Simulation summary

Formula  Symmetry  System  Functional  Average volume per atom [Å³ per atom]  experimental value
ordered Sn0.75Si0.25C  P-43m  -2.4% biaxial strain in the (001) plane  DFT (PBE)  14.3  -
luzonite-type In0.25Ga0.75As  -  +1.2% biaxial strain in the (001) plane  DFT (PBEsol)  24.3  -
NbVN2  Pmm2  -  DFT (PBEsol)  9.5  -
InGaO3  R3c  +3% biaxial strain in the (0001) plane  DFT (PBEsol)  11.4  unstrained InGaO3 (P63/mmc): volume = 11.42 Å³/atom (diffraction)
SbVSe4  P-6m2  -  PBE+D3(BJ)  22.3  -
Zr2TiSnS8  P2/m  -0.75% uniaxial strain along [100]  DFT-LDA  20.1  -
ThRu2  Fd-3m  -  DFT (PBEsol)  18.1  volume = 18.67 Å³/atom (diffraction)
ordered Hf0.25Ti0.75C  C2/m  -  PET-OMat-S (machine-learned potential)  10.8  -
HfPtSi  Pnma  +0.5% biaxial strain in the (001) plane  r2SCAN meta-GGA  16.1  unstrained HfPtSi (Pnma): volume = 15.91 Å³/atom (diffraction)
Y2SrTiO6  R32  at 8 GPa  DFT (PBEsol)  13.5  -
NaZnCO3F  P-6m2  at 2 GPa  MACE-MPA-0+D3(BJ) (machine-learned potential)  11.4  -
kesterite-type CZTS  -  -1.6% biaxial strain in the (001) plane  DFT (PBEsol)  19.3  unstrained Cu2ZnSnS4 (I-4): volume = 20.02 Å³/atom (293 K, diffraction)
CdHgZnS3  Cm  -  DFT (PBE)  24.2  -
cubic manganese(III) oxide  -  -0.75% uniaxial strain along [001]  DFT (PBEsol)  10.3  unstrained Mn2O3 (Ia-3): volume = 10.45 Å³/atom (diffraction)
TaRu3  Pm-3m  -  DFT (PBE)  14.8  -
copper dialuminide  I4/mmm  -  PBE+D3(BJ)  14.0  CuAl2 (I4/mcm): volume = 14.96 Å³/atom (diffraction)
TaNbSi2  R-3m  at 12 GPa  r2SCAN meta-GGA  15.8  -
SnPI  Cm  -  DFT (PBEsol)  30.3  -
SrMgH4  P4/mmm  -  PET-OMat-S (machine-learned potential)  12.6  -
Ti3SnS8  P-4m2  -  PET-OMat-S (machine-learned potential)  19.7  -
Zn2V3CoO8  Cmc2_1  -  PBE+U  11.1  -
ordered Al1.5Ga0.5S3  R3  -  MACE-MPA-0 (machine-learned potential)  17.9  -
Y2Sc3N5  R-3m  -1% uniaxial strain along [0001]  PET-OMAD-S (machine-learned potential)  12.3  -
Mn3Ge  P6_3/mmc  -  DFT (PBE)  12.0  -
ordered Si0.5Ge0.5  R-3m  -  optB88-vdW  22.1  -
Ni2InBi  Pmn21  +1.2% uniaxial strain along [010]  PET-OMat-S (machine-learned potential)  17.8  -
AlCl3  C2/m  -0.75% biaxial strain in the (001) plane  PBE+D3(BJ)  22.1  unstrained AlCl3 (C2/m): volume = 22.09 Å³/atom (diffraction)
WGeO4  Pnna  -  PET-OMat-S (machine-learned potential)  13.7  -
wolframite-type zinc tungstate  -  +2% uniaxial strain along [010]  SevenNet-l3i5+D3(BJ) (machine-learned potential)  11.4  unstrained ZnWO4 (P2/c): volume = 11.03 Å³/atom (diffraction)
PtNi7Ge7Si  Cm  +0.8% biaxial strain in the (001) plane  SevenNet-0 (machine-learned potential)  13.9  -
GaSn3  Fm-3m  at 3 GPa  DFT (PBEsol)  23.5  -
Ni3AgCu2Sn2  Pmm2  +2.4% biaxial strain in the (001) plane  DFT (PBE)  14.8  -